First-principles data

PET-OMAD-S (machine-learned potential) gives Mg2ScPd2 (C2/m) (+1.6% uniaxial strain along [001]) an average volume per atom of 17.3 Å3/atom.

LDA gives YInGaAlP4 (Pm) a heat of formation of -0.51 eV per atom.

HSE06+D3(BJ) predicts that KSnFI$_{2}$ (P2$_{1}$/m, No. 11) (biaxially strained by -1.5% in the (001) plane) (remark: without LO-TO splitting) has a top zone-centre optical mode of 406 cm-1.

optB88-vdW gives Nb$_{4}$Si$_{3}$GeSe$_{4}$ (I$\bar{4}$2m, No. 121) a density of states within about 0.4 eV of the Fermi energy of 0.449 states/eV per atom.

TPSS predicts that hcp Ag (P63/mmc) (+2% biaxial strain in the (11-20) plane) has a theoretical band gap of 0.00 eV. Experiment gives unstrained Ag (Fm-3m) a band gap of 0 eV (a metal, no gap).

PBEsol gives Zn$_{2}$SnSiN$_{4}$ (I$\bar{4}$, No. 82) (biaxially strained by +2% in the (001) plane, cell otherwise fixed) (remark: without LO-TO splitting) a top zone-centre optical mode of 744 cm-1.

HSE06 gives RuPtZnAl (F$\bar{4}$3m, No. 216) an average volume per atom of 13.5 Å3/atom.

GAM predicts that In$_{3}$Ga$_{2}$P$_{2}$Sb$_{3}$ (R3m, No. 160) has a wavenumber of the lowest-lying optical phonon at the Brillouin zone centre (negative if imaginary) of 28.39 cm-1.

HSE06 gives CaMg2WO6 (R3) a heat of formation of -2.67 eV per atom.

HSE06 gives Sr$_{2}$AuSb (Fm$\bar{3}$m, No. 225) a theoretical direct band gap of 0.967 eV.

r2SCAN+D3(BJ)-ATM gives Cs2ScInTe4 (C2) a heat of formation of -1.16 eV per atom.

r2SCAN+rVV10 gives BaIr$_{2}$Cu (R3m, No. 160) a density of states within about 0.2 eV of the Fermi energy of 1.002 states/eV per atom and a Fermi-surface average of v$_{F}$ of 2.493 10⁵ m/s.

HSE12 predicts that Sr$_{2}$SiAl$_{7}$ (P$\bar{4}$m2, No. 115) has a theoretical band gap of 0.00 eV.

HSE06 predicts that Cs$_{2}$PdCuCl$_{6}$ (I4/mmm, No. 139) has an average volume per atom of 27.2 Å3/atom.

PBEsol predicts that VTaP$_{2}$ (Imm2, No. 44) (constrained to the VMoP$_{2}$ lattice) (remark: doubtful) has an electron-phonon coupling constant λ of 0.052 and an electronic mean free path at T = 300 K of 35.59 nm.

rev-vdW-DF2 gives Ta2WAl3 (R-3m) an average volume per atom of 16.1 Å3/atom.